r²SCAN0 predicts that tetragonal KNbO3 (+3.6% shear deformation between [110] and [001]) has a calculated lowest direct bandgap of 5.478 eV.
r2SCAN predicts that P1 Pt1 [#166] (biaxial ε_∥ = -1.5%, (0001) plane) has a (0001) out-of-plane strain of 2.113 %.
AM05 gives Al3 Cu2 Ni1 Sc3 [#189] a V/N of 16.0 Å³/atom.
HSE06 gives Al2 As6 Ga1 In3 [#8] (biaxial ε_∥ = +2.4%, (001) plane) a calculated lowest direct bandgap of 0.931 eV, a median optical transition energy E_med of 4.584 eV, an E(ε) − E(0) of 10.19 meV per atom and an avg. in-plane stress (+ = tension) of 2.658 GPa.
PBEsol gives Zr2MoSb [P4/mmm] an E_form of -0.37 eV/atom.
HISS predicts that Cd4 Pb1 Te5 [#166] (remark: doubtful) has a DOS within ~0.2 eV of E_F of 0.120 states/eV per atom.
LMBJ predicts that O3 Sn1 Zr1 [#38] (biaxial ε_∥ = +0.5%, (010) plane) has a calculated band gap of 2.98 eV.
BEEF-vdW predicts that NaCN [R3m] has a V/N of 17.0 Å³/atom.
PET-MAD-S 1.6+D3(BJ) (machine-learned potential) predicts that GeIF3 [Cmc21] (at 3 GPa) has a V/N of 18.7 Å³/atom.
HSE06 gives Mg3Hg2STe4 [R3m] (+1% uniaxial strain along [1-100]) a calculated lowest direct bandgap of 1.117 eV, an E(ε) − E(0) of 0.425 meV per atom and a longitudinal stress in uniaxial tension (+) or compression (−) of 0.426 GPa.
PBEsol predicts that As1 Br2 Pb4 Sb1 [#119] (biaxial ε_∥ = +4.5%, (001) plane) has an E(ε) − E(0) of 35.35 meV per atom and an avg. in-plane stress (+ = tension) of 3.698 GPa.
r²SCAN+D3(BJ)-ATM gives La3Pt2CuIn3 [P-62m] a V/N of 23.5 Å³/atom.
PBEsol predicts that Mn1 Ni1 Rh1 Ta1 [#119] (uniaxial [001] strain of +1.5%, laterally clamped) has a magnetization M of 0.00 μB per atom.
TASK gives Ga3 In1 Se2 Te2 [#8] (uniaxial [010] strain of -3%, laterally clamped) a calculated lowest direct bandgap of 1.376 eV.
MACE-MPA-0 (machine-learned potential) predicts that As1 Ga4 P6 Sb3 [#160] (remark: without LO-TO splitting) has a top zone-centre optical mode of 347 cm⁻¹.
MACE-MPA-0 (machine-learned potential) gives Cd1 Pr1 Se3 Tl1 [#63] a bulk elastic modulus of 21 GPa.
PET-OMat-S (machine-learned potential) predicts that Al1 Co4 Ga1 Ti2 [#119] has an E_form of -0.48 eV/atom.
HSE06+BSE predicts that Ac2 Hf1 N2 Se2 [#139] has an electron–hole binding energy of the lowest direct excitonic state of 0.223 eV and an energy of the first bright exciton of 1.825 eV.
r2SCAN predicts that Ti3Ga [I4/mmm] (+1% biaxial strain in the (001) plane) has a V/N of 16.4 Å³/atom. In experiments on unstrained Ti3Ga (P63/mmc), the volume is 16.54 Å³/atom (diffraction).
PET-OMat-S (machine-learned potential) gives Ag1 Al4 Co1 Rh2 [#166] an E_form of -0.64 eV/atom.
PBEsol predicts that Co1 Pt1 Y2 [#123] has a magnetization M of 0.11 μB per atom.
SCAN predicts that In1 Ru1 Sc1 Zr1 [#99] has an E_form of -0.68 eV/atom.
r2SCAN predicts that La4 N2 O3 [#12] (biaxial ε_∥ = +2.4%, (001) plane) has an E(ε) − E(0) of 9.030 meV per atom and an avg. in-plane stress (+ = tension) of 3.193 GPa.
r²SCAN+rVV10 predicts that Bi2 Ge2 S2 Te3 [#160] has a calculated lowest direct bandgap of 0.838 eV.